{"formula": "Y3AlO6", "sg": "Cmc21", "xc": "DFT-r2SCAN", "calculated band gap [eV]": 5.11}
{"formula": "tetragonal In2SnTe", "sg": "I-42d", "xc": "DFT-HSE06", "remark": "without spin-orbit coupling", "calculated band gap [eV]": 0.23}
{"formula": "CuAlGeTe4", "sg": "I-4", "xc": "r²SCANh", "calculated band gap [eV]": 0.97}
{"formula": "orthorhombic V4Mn3Os", "sg": "Pmmm", "xc": "OFR2", "calculated band gap [eV]": 0.00}
{"formula": "monoclinic BaPbO2", "sg": "C2/c", "xc": "DFT-r2SCAN", "calculated band gap [eV]": 2.18}
{"formula": "monoclinic Sr2Ge2Se5", "sg": "P21/c", "xc": "DFT-HSE06", "calculated band gap [eV]": 2.15}
{"formula": "orthorhombic Na2PdS2", "sg": "Cmc21", "xc": "HSE06+D3", "calculated band gap [eV]": 2.08}
{"formula": "α-GaPO4", "sg": "P3121", "xc": "DFT-HSE06", "calculated band gap [eV]": 6.69, "measured": "band gap = 7.1 eV"}
{"formula": "tetragonal K2PdF5", "sg": "P4/mmm", "xc": "r²SCAN+rVV10", "calculated band gap [eV]": 1.12}
{"formula": "NaAgAl2Se4", "sg": "I-4", "xc": "DFT-HSE06", "calculated band gap [eV]": 2.81}
{"formula": "monoclinic nickel tungstate", "xc": "r²SCAN+U", "calculated band gap [eV]": 3.14, "measured": "band gap = 2.97 eV (wolframite)"}
{"formula": "trigonal Ca5Bi2Te2S6", "sg": "P-3m1", "xc": "DFT-HSE06", "calculated band gap [eV]": 2.05}
{"formula": "monoclinic Ba4Mg(CN2)4F2", "sg": "P21/c", "xc": "DFT-HSE06", "calculated band gap [eV]": 4.96}
{"formula": "rock-salt strontium selenide", "sg": "Fm-3m", "xc": "DFT-HSE06", "calculated band gap [eV]": 3.10, "measured": "band gap = 3.81 eV (NaCl type, single crystal, 2 K, indirect, X conduction band to Gamma valence band)"}
{"formula": "tetragonal MgCdSe2", "sg": "P-4m2", "xc": "DFT-HSE06", "calculated band gap [eV]": 2.50}
{"formula": "trigonal Li2BaSe2", "sg": "P-3m1", "xc": "DFT-HSE06", "calculated band gap [eV]": 3.40}
{"formula": "rhombohedral K2P", "sg": "R-3m", "xc": "DFT-HSE06", "calculated band gap [eV]": 0.63}
{"formula": "Mn2FeTaO6", "sg": "R3", "xc": "DFT-HSE06", "calculated band gap [eV]": 2.88}
{"formula": "ferroelectric LiNbO3", "sg": "R3c", "xc": "DFT-HSE06", "calculated band gap [eV]": 5.13, "measured": "band gap = 4.2 eV (trigonal, single crystal)"}
{"formula": "CuZn2AlSe4", "sg": "I-42m", "xc": "DFT-HSE06", "calculated band gap [eV]": 2.24}
{"formula": "Ti3Pt", "sg": "Pm-3n", "case": "no spin", "xc": "DFT-r2SCAN", "calculated band gap [eV]": 0.00, "measured": "Ti3Pt (A15, Pm-3n): band gap = 0 eV (a metal, no gap)"}
{"formula": "tetragonal Tl2HgSiTe4", "sg": "I-42m", "xc": "GW (G₀W₀@r²SCAN)", "calculated band gap [eV]": 1.10}
{"formula": "stannite-type CuZn2InSe4", "xc": "DFT-HSE06", "calculated band gap [eV]": 1.48}
{"formula": "orthorhombic Cd4Se3S", "sg": "Pmn21", "xc": "GW (G₀W₀@HSE06)", "calculated band gap [eV]": 2.21}
{"formula": "PdSO3", "sg": "P21/m", "xc": "G0W0 with spin-orbit coupling", "calculated band gap [eV]": 3.19}
{"formula": "Zn5TeSe4", "sg": "I-4m2", "xc": "HSE06+D3", "calculated band gap [eV]": 2.17}
{"formula": "orpiment (As2S3)", "sg": "P21/c", "xc": "DFT-HSE06", "calculated band gap [eV]": 2.72, "measured": "band gap = 2.5 eV (monoclinic)"}
{"formula": "trigonal HgPtTeO6", "sg": "P-31c", "xc": "DFT-HSE06", "calculated band gap [eV]": 2.31}
{"formula": "cubic Ca3LaAu4", "sg": "Im-3m", "xc": "DFT-r2SCAN", "calculated band gap [eV]": 0.00}
{"formula": "Ho2Ir2Be", "sg": "C2/c", "xc": "DFT-r2SCAN", "remark": "4f levels left out", "calculated band gap [eV]": 0.00}
{"formula": "trigonal Li2SnCl6", "sg": "P-31m", "xc": "DFT-HSE06", "calculated band gap [eV]": 3.40}
{"formula": "cubic antiperovskite K3OBr", "xc": "DFT-HSE06", "calculated band gap [eV]": 2.15}